Crystal & Symmetry & System & Method & Computed largest E_g near the Fermi energy [eV] & Computed HOMO-LUMO energy gap ΔE_HL [eV] & experiment \\
\hline
H4MnAs3NS6 & R3 & C substituting for N, 1 in 4 & r2SCAN+rVV10 & 1.580 & 0.000 & undoped H4MnAs3NS6 (R3): band gap 2.08 eV (optical absorption edge) \\